DFT results

formula; space group; system; functional; remark; result; experiment
trigonal Ge18SnC5; P31m; -; DFT-PBEsol; -; mean density of states in a window of roughly ±0.4 eV centred on EF 0.147 states/eV per atom; -
diamond-cubic Ge; -; -; DFT-PBEsol; -; "mean density of states in a window of roughly ±0.4 eV centred on EF 0.040 states/eV per atom; isotropic shear modulus μ (Hill approximation) 48.41 GPa; Hill-averaged Young's modulus 117.4 GPa; elastic stiffness constant C11 116.2 GPa; elastic stiffness constant C12 44.02 GPa; elastic stiffness constant C44 58.91 GPa"; shear modulus 54.5 GPa (isotropic aggregate from single-crystal data), Young's modulus 130.3 GPa (298 K, quasi-isotropic), C11 124 GPa (diamond, 298 K, ultrasound), C12 48 GPa (single crystal, 300 K), C44 67 GPa (single crystal, 293 K, ultrasonic)
hexagonal HfB2; -; lead substitutional on hafnium, doped with 25% lead; DFT-PBE; -; mean density of states in a window of roughly ±0.4 eV centred on EF 0.153 states/eV per atom; -
orthorhombic ordered In0.5Ga0.5P0.5As0.5; Pmm2; -; DFT-PBEsol; -; mean atomic volume 23.9 A^3/atom; -
rhombohedral ordered PbTe0.5S0.5; R-3m; oxygen substitutional on sulfur, site fraction 1/7; SevenNet-l3i5 (machine-learned potential); -; energy of substitution -0.49 eV; -
CuZn2AlSe4; I-42m; Cd substituting for Al, 1 in 4; DFT-PBE; -; energy of substitution 1.38 eV; -
trigonal Ga2AlAs3; P3m1; neutral gallium-on-arsenic antisite defect (next to 1 Al and 3 Ga), 54-atom simulation cell; DFT-PBE; -; "mean radial displacement of the defect's first coordination shell (positive outward) 0.018 angstrom; maximum atomic displacement in the host lattice 0.104 angstrom"; -
rhombohedral YScIn2N4; R-3m; (11-20) surface, 6.7 Å thin film; DFT (LDA); -; calculated lowest direct band-gap energy E_dir 0.282 eV; -
rhombohedral ordered TiPtGe0.5Si0.5; R3m; -; MACE-MPA-0+D3(BJ) (machine-learned potential); -; E_form -0.89 eV atom⁻¹; -
orthorhombic ordered Ge0.5Si0.5O2; Cmmm; (0 1 0) surface, 6.2 Å thin film; DFT-PBE; -; calculated lowest direct band-gap energy E_dir 2.298 eV; -
triclinic ordered Sb2Se1.5Te1.5; P-1; neutral vacancy on the antimony sublattice (next to 2 Se and 4 Te), 30-atom simulation cell; r²SCAN+D3(BJ); -; "mean radial displacement of the defect's first coordination shell (positive outward) -0.013 angstrom; maximum atomic displacement in the host lattice 0.252 angstrom"; -
orthorhombic ZnSiO3; Imm2; neutral vacancy on the zinc sublattice, 30-atom supercell, referenced to the pure elements; SevenNet-0+D3(BJ) (machine-learned potential); -; formation energy 5.00 eV; -
HfVO4; Pc; -; PW91; -; maximum spin magnetic moment on a single atom 0.992 μB; -
cubic MoNiSi; F-43m; -; DFT-PBEsol; -; mean atomic volume 14.2 A^3/atom; -
D03 Fe3Si; -; (1 1 0) surface, 4.0 Å thin film; DFT-PBE; -; total magnetic moment per atom 1.69 μ_B/atom; -
Sc2TiSiO7; Cm; (010) surface, 8.7 Å film; WC; -; electron affinity χ 2.48 eV; -
triclinic ordered Hf0.75Ti0.25C; P-1; zirconium substitutional on hafnium (site 2 of 2), site fraction 1/12; DFT-PBEsol; -; mean density of states in a window of roughly ±0.4 eV centred on EF 0.155 states/eV per atom; -
CdCuSe2; R3m; -; DFT-PBEsol; -; mean density of states in a window of roughly ±0.4 eV centred on EF 0.555 states/eV per atom; -
TiSiGe; F222; (110) surface, 6.3 Å film; DFT-PBEsol; -; "average nearest-neighbor distance 2.447 angstrom; distance between the top and bottom atomic planes of the slab 5.894 angstrom; minimum interatomic distance 2.394 angstrom"; -
tetragonal BaLaAlO4; I4mm; neutral vacancy on the barium sublattice, 35-atom simulation cell; DFT-PBEsol; -; "mean radial displacement of the defect's first coordination shell (positive outward) 0.072 angstrom; maximum atomic displacement in the host lattice 0.116 angstrom"; -
ZrTiN2; P4/mmm; (110) surface, 8.8 Å film; vdW-DF; doubtful: it includes the strain energy of another functional's geometry; E_surf 1.29 J m-2; -
monoclinic ordered In0.5Ga0.5Se; Cm; 2D sheet, 2-layer slab; PBE+D3(BJ); -; electron affinity χ 4.35 eV; -
alpha-cristobalite SiO2; -; (0 0 1) surface, 5.3 Å thin film; HSE06@PBE; -; calculated band-gap energy 5.29 eV; bulk SiO2 (phase not stated): band gap 9.0 eV (indirect)
orthorhombic VPtNi; Pmmm; -; DFT-PBEsol; -; mean density of states in a window of roughly ±0.2 eV centred on EF 0.799 states/eV per atom; -
cubic ZrCo2; Fd-3m; -; DFT-PBEsol; -; a-axis lattice constant 6.798 angstrom; a = 6.96 Å (polycrystal, X-ray diffraction at room temperature)
orthorhombic Li2Ga; Cmcm; (0 1 0) surface, 9.4 Å thin film; SCAN; doubtful; mean density of states in a window of roughly ±0.2 eV centred on EF 0.432 states/eV per atom; -
monoclinic ordered Sn0.25Ge0.25Si0.5O2; C2; -; DFT-PBEsol; -; "hole eff. mass (directional harmonic avg.) 3.443 m_0; alloy formation enthalpy from the C2221 parent compounds SnSiO4 and GeSiO4 0.722 meV atom⁻¹"; -
orthorhombic VSnO4; Cmmm; (1 0 0) surface, 9.7 Å thin film; DFT-PBEsol; -; total magnetic moment per atom 0.17 μ_B/atom; -
trigonal MgYAg; P31m; copper substitutional on silver (9-fold site), site fraction 1/9; DFT-PBEsol; -; mean density of states in a window of roughly ±0.4 eV centred on EF 0.851 states/eV per atom; -
rhombohedral CoNiSi4; R-3m; indium substitutional on silicon (10-fold site), site fraction 1/16; DFT (LDA); -; energy of substitution 1.88 eV; -
rhombohedral ScIn2GaO6; R3; -; DFT-PBEsol; -; electron effective mass m* 0.28 m_0; -
monoclinic SnTi2O6; C2; antimony substitutional on titanium, site fraction 1/8; SevenNet-0 (machine-learned potential); -; energy of substitution 5.63 eV; -